Compound  Space group  Case  experimental value  Functional  Remark  Atomic volume [Å³ per atom]
PbNiBiF  P4/nmm  -0.75% uniaxial strain along [001]  -  PET-OMAD-S (machine-learned potential)  -  20.1
TaV$_{3}$Pd$_{4}$  Pmm2  -  -  PET-OMat-S (machine-learned potential)  -  15.0
YLuCu$_{2}$Si$_{2}$  P-6m2  -  -  PET-OMat-S (machine-learned potential)  -  18.0
Co$_{2}$FeAl$_{4}$  I4mm  -  -  GGA-PBEsol  -  12.8
Zr$_{3}$TiO$_{8}$  Cmmm  -  -  GGA-PBEsol  -  12.1
SrMoPO2  P4/mmm  at 8 GPa  -  GGA-PBEsol  -  14.6
Nb$_{2}$InSn$_{3}$  Fdd2  -  -  PET-MAD-S 1.6 (machine-learned potential)  -  22.8
SrCa$_{3}$Ir$_{2}$Ag$_{2}$N$_{2}$  Fmmm  -  -  GGA-PBEsol  -  19.5
Cd$_{2}$Be$_{4}$Se$_{3}$Te$_{3}$  P3m1  +1.6% biaxial strain in the (0001) plane  -  PET-OMAD-S (machine-learned potential)  -  23.5
Ti$_{2}$RuC  P6$_{3}$/mmc  -  -  GGA-PBEsol  -  12.3
Ag3BiSe4  I-42m  -  -  PET-OMat-S (machine-learned potential)  -  29.1
phenanthrene (C$_{14}$H$_{10}$)  -  -  volume 10.09 Å³/atom (diffraction)  HSE06+D3(BJ)  -  9.5
Hg$_{2}$Be$_{2}$SeTe$_{3}$  P3m1  +0.8% biaxial strain in the (10-10) plane  -  GGA-PBEsol  -  26.9
CaCoNiGe2  I-4m2  -3% biaxial strain in the (001) plane  -  r²SCAN  doubtful  15.8
Hf$_{4}$RuN$_{4}$  I4/m  -  -  BEEF-vdW  -  12.6
Sc3CdIr4Rh4Al4  P-43m  -  -  SOGGA  -  14.6